Compound; Space group; System; Method; Result; measured
KBa2BiO5; Immm; -; MACE-MPA-0 (machine-learned potential); bulk modulus 66 GPa; -
ThPt2(001) slab; I4/mmm; film thickness 14.3 Å; r2SCAN; computed band gap 0.00 eV; bulk ThPt2 (I4/mmm): band gap = 0 eV (metallic, no gap)